{"compound": "Ba2SrI6", "space_group": "P-62m", "system": "-1.6% uniaxial strain along [11-20]", "method": "vdW-DF-cx", "energy relative to the unstrained cell [meV/atom]": 1.054, "uniaxial stress, positive in tension [GPa]": -0.545}
{"compound": "γ′-Ni3Al", "space_group": "Pm-3m", "system": "-2% biaxial strain in the (001) plane", "method": "DFT-HSE06", "magnetic moment [μB per atom]": 0.30, "lab value": "unstrained Ni3Al (Pm-3m): net moment 0.0563 μB/atom (at a low temperature)"}
{"compound": "hafnium monosulfide (HfS)", "space_group": "P6₃/mmc", "method": "MS-PBEl", "volume [Å³ per atom]": 16.8}
{"compound": "PtSnTe₆Ti", "space_group": "Cm", "system": "-2.4% biaxial strain in the (010) plane", "method": "DFT (LDA)", "density of states within about 0.2 eV of the Fermi level [states/eV per atom]": 0.318}